DFT results

rhombohedral SbGaO₃ (No. 160) | MS2 | theoretical bandgap energy 2.63 eV
rhombohedral Sc₄PtCu₂Ga (No. 166) | PBEsol | volume per atom 17.1 Å³ per atom
monoclinic TaMoCr₂C₂ (No. 6) | HSE03 | theoretical bandgap energy 0.00 eV
orthorhombic Ba₂CdBi₂ (No. 36) | HSE06 | theoretical minimum direct band gap 0.469 eV
tetragonal KAu₂P (No. 122) | MGGAC | conduction-band effective mass 0.20 m_0
scheelite-type YVO₄, +1.2% (100) biaxial strain | HSE06 | volume per atom 11.9 Å³ per atom [observed: unstrained YVO4 (I41/amd): volume 13.28 Å³/atom (diffraction)]
tetragonal Pb₂AgCuS₂F₂ (No. 115) | r²SCAN | formation enthalpy -1.16 eV atom⁻¹
cubic V₂Si₂O₇ (No. 227) | PBEsol | volume per atom 8.6 Å³ per atom
Co2FeSi (P4/mmm) | BEEF-vdW | average DOS within approximately ±0.4 eV of the Fermi level 0.680 states/eV per atom | spin polarisation in the vicinity of the Fermi level -40.38 % | largest local spin magnetic moment μ_spin 2.771 μ_B | E − E(Fm-3m ordering) 73.13 meV atom⁻¹ [observed: Co2FeSi (L2_1 full Heusler, Fm-3m): ordered moment 2.6 μB (for Fe, 300 K, XMCD at L2)]
tetragonal TiNbCo₄ (No. 91) | optPBE-vdW (remark: doubtful: it includes the strain energy of another functional's geometry) | formation enthalpy -0.24 eV atom⁻¹
rhombohedral CoAu₂AgIn₂ (No. 160) | r²SCAN | volume per atom 21.1 Å³ per atom
Si3O4 (Pbam) | r²SCAN | formation enthalpy -2.05 eV atom⁻¹
tetragonal Hf₄NbN₄ (No. 87), at p = 5 GPa | r²SCAN | average DOS within approximately ±0.2 eV of the Fermi level 0.292 states/eV per atom
rhombohedral Pt₄Au₃ (No. 146) | HSE06 (remark: doubtful: it includes the strain energy of another functional's geometry) | formation enthalpy 0.03 eV atom⁻¹
orthorhombic Co₄CuRhAl₂ (No. 65) | rMS-RPBEl | theoretical bandgap energy 0.00 eV
hexagonal SrPdTl (No. 189) | HSE06 | theoretical bandgap energy 0.00 eV